First-principles data

With SevenNet-0 (machine-learned potential), we obtain for As2Ga2In3P3 (R3m) an elastic constant C44 of 19.62 GPa, a Poisson's ratio (Hill average) of 0.317, a Vickers hardness (empirical estimate) of 3.306 GPa, a longitudinal speed of sound in a polycrystal of 4.143 km/s, a transverse speed of sound in a polycrystal of 2.146 km/s and an elastic Debye temperature of 243.4 K.
Calculations on BaOSZn (P6_3mc) with r2SCAN+D3(BJ)-ATM yield a volume of 21 Å³/atom. As measured, BaOSZn (Cmcm) has a volume of 19.47 Å³/atom (240 K, diffraction).
Calculations on MoTa2 (P4/mmm) with HSE03 yield a calculated band gap of 0.0 eV.
With r2SCAN meta-GGA, we obtain for AuIr4Lu (F-43m) (on the lattice of LuNi4Au) a density of states within about 0.2 eV of the Fermi level of 0.805 states/eV per atom.
With HSE06 hybrid DFT, we obtain for NiSc (Cmcm) a calculated band gap of 0.0 eV.
With HSE06 hybrid DFT, we obtain for V4Co4SiGe3 (P-43m) an energy of mixing from VCoGe and VCoSi in the F-43m structure of 0.941 meV/atom and a hole mass (harmonic mean over directions) of 1.195 m_e.
With r2SCAN meta-GGA, we obtain for GeSi6Sn (P-42m) (+1.2% biaxial strain in the (001) plane) a lowest optical phonon at the zone centre (negative if imaginary) of 92.50 cm⁻¹.
With AM05, we obtain for CTiV2 (Cmcm) a density of states within about 0.2 eV of the Fermi level of 0.753 states/eV per atom.
Calculations on Cu3Si2 (R-3m) with HSE06 hybrid DFT yield a formation energy of 0.1 eV/atom.
With r2SCAN meta-GGA, we obtain for Hf3Rh6Zn2Ga (Immm) (at 15 GPa) a longest distance from Zn to its first shell of neighbours of 2.649 Å and a change in volume of -6.211 %.
With r2SCAN+SOC, we obtain for Bi2GaIn (I-42d) a density of states within about 0.2 eV of the Fermi level of 0.100 states/eV per atom.
With r2SCAN meta-GGA, we obtain for As2CsRbZn2 (P-3m1) a hole mass (harmonic mean over directions) of 0.129 m_e.